1. Ta2NbOs3Rh6 (C2/m, #12): HSE06 hybrid DFT volume per atom 14.4 A^3/atom
2. Sr2FeTaO6 (Fm-3m, #225): r2SCAN meta-GGA (remark: not the ground state) volume per atom 12.6 A^3/atom [lab value: Sr2FeTaO6 (P21/c): volume = 12.57 Å³/atom (diffraction)]